First-principles data

| Compound | Symmetry | Case | measured | Theory | Remark | Result |
|---|---|---|---|---|---|---|
| ordered Ge0.875Si0.125 | C2/m | (001) face, 8.0 Å film, hydrogen-capped | - | PBE | - | surface energy relative to the bulk and H2 molecules 0.352 J/m² |
| TlAlPAs | P3m1 | Sn substituting for As (next to 1 Al and 3 Tl), 12.5% Sn | - | PBE+D3(BJ) | doubtful: the moment doesn't fit the electron count, so bands are partly filled on this k-mesh | net spin moment of the cell 0.663 μB; largest spin moment on one atom 0.195 μB |
| tialite (Al2TiO5) | - | - | Young's modulus 13 GPa, Poisson's ratio 0.2 | SevenNet-0 (machine-learned potential) | - | shear modulus (Hill average) 85.16 GPa; Young's modulus (Hill average) 220.5 GPa; Poisson's ratio (Hill average) 0.294; longitudinal speed of sound in a polycrystal 9.005 km/s; transverse speed of sound in a polycrystal 4.860 km/s; elastic Debye temperature 738.3 K |
| ordered AgAl0.5Ga0.5AsI | C2 | (100) face, 9.2 Å film | - | PBEsol+D3 | - | electron affinity 4.10 eV |
| CsCNS | Pnma | (100) face, 11.9 Å film | - | r²SCAN | - | ionization energy 5.77 eV |
| sodium manganese oxide NaMnO2 | P-1 | - | ordered moment 2.92 μB (for Mn, neutron powder diffraction) | PBE | - | largest spin moment on one atom 3.508 μB |
| intermetallic Pd5Ni | P-3m1 | Cd substitutional on Pd (site 1 of 3), 1 in 20 | - | PBE | - | density of states within about 0.4 eV of the Fermi level 1.365 states/eV per atom; spin polarisation near the Fermi level -36.28 %; largest spin moment on one atom 0.951 μB |
| vanadium aluminum bismuth antimonide V3Al3Bi2Sb | C2 | - | - | PET-OMat-S (machine-learned potential) | - | bulk modulus 100 GPa |
| Ti | P6/mmm | - | - | PBE | - | density of states within about 0.2 eV of the Fermi level 0.977 states/eV per atom; mean Fermi velocity 2.144 10⁵ m/s |
| aluminum indium oxide AlInO3 | R3c | (11-20) face, 5.2 Å film | - | MACE-MPA-0 (machine-learned potential) | - | surface energy 1.12 J/m2 |
| Zn6STe5 | P-4m2 | neutral Zn self-interstitial, 24-atom cell | - | HSE06 | doubtful | net spin moment of the cell 0.208 μB; largest spin moment on one atom 0.018 μB |
| TiSi2 | - | (001) film, about 8 Å thick, with Ta for the outermost Ti | - | PBEsol | - | work function 4.25 eV |